DFT results

Experiment gives RuS2 (Pa-3) a volume of 14.72 Å³/atom (diffraction).
Q: What does vdW-DF3-opt2 give for pyrite-type ruthenium disulfide [#205]?
A: The volume is 15 A^3/atom.

Q: What does PBE give for Al2Mg3Si3O12 [#230] (remark: the highest polar mode's)?
A: The frequency of the q = 0 transverse optical mode is 930 cm^-1.

Task: estimate the revPBE result for La3Ni [Pnma].
Answer: net magnetic moment μ 0.0 μB/atom

As measured, Sn2Ir (Fm-3m) has a = 6.34 Å (cF12).
Task: estimate the revPBE+D3 result for Sn2Ir [#225].
Answer: lattice constant a 6.336 Å